Computed values

Ag2Pt2B [P4/mbm] by r2SCAN -> volume per atom 15 Å^3/atom
Cu4SnSiTe6 [P1] by r²SCAN+rVV10 -> net magnetic moment μ 0.0 μB/atom
Zr9Mg3O2 [P321] by r2SCAN -> D_calc 5.38 g/cc, formation energy with respect to competing phases 77 meV/atom, atomisation energy per atom 5.23 eV atom⁻¹, DOS at the Fermi level 0.75 per eV per atom
HgSrO2 [R-3m] by HSE06 -> theoretical band gap 4.0 eV
Mn2Ca5N6 [Pm] by r2SCAN -> D_calc 3.00 g/cc, formation energy with respect to competing phases 142 meV/atom, atomisation energy per atom 4.38 eV atom⁻¹
V3Sr5O13 [P-3] by r²SCAN+U -> volume per atom 15 Å^3/atom
BaIn2SiSe2S4 [P31] by evGW0 from r²SCAN -> lowest direct quasiparticle bandgap at the evGW₀ level 3.59 eV
CuAsF6 [R-3] by r2SCAN -> formation energy from the elements -2.0 eV atom⁻¹
InAsO4 [Pbcn] by r²SCAN+rVV10 -> D_calc 6.42 g/cc, formation energy with respect to competing phases -103 meV/atom, atomisation energy per atom 4.52 eV atom⁻¹
KNH2 [P21/m] by G₀W₀@r²SCAN -> theoretical lowest direct G₀W₀ quasiparticle gap including SOC 5.07 eV, theoretical G0W0+SOC direct–fundamental gap difference 0.00 eV
AlInCdGeP4 [I-4] by r2SCAN -> incompressibility 77 GPa
CoLaLi2H8 [P-3m1] by HSE06 -> theoretical direct band gap 3.45 eV, theoretical fundamental gap including spin–orbit effects 2.61 eV
AlLaLi2O4 [P3_121] by an estimate of Ce³⁺'s light (PBEsol ΔSCF and a learned potential's force constants) -> estimated ΔE_Stokes(Ce³⁺) 0.33 eV, estimated FWHM of each of the two Ce³⁺ emission bands at room temperature 243 meV
Ti4Mo2Tc3 [P-3m1] by r2SCAN -> formation energy from the elements -0.4 eV atom⁻¹
V3KO8 [P2_1/m] by r2SCAN -> volume per atom 13 Å^3/atom
Ti8C7N [Fm-3m] by r2SCAN -> net magnetic moment μ 0.0 μB/atom